DFT results

We ran PBEsol on SnNiSc (space group F4̄3m, cubic) and found that its average volume per atom is 18.8 Å³ per atom. When SnNiSc (Pnma) is measured, the volume is 18.03 Å³/atom (diffraction).